compound, space group, theory, average volume per atom [A^3/atom], observed
rocksalt zirconium nitride, "Fm3̄m, no. 225", r²SCAN, 12.1, volume 11.99 Å³/atom (diffraction)